DFT results

1. potassium sodium selenide KNaSe (space group F-43m): GGA-PBEsol average volume per atom 31.7 Å^3/atom; vs experiment: KNaSe (Pnma): volume 28.00 Å³/atom (diffraction)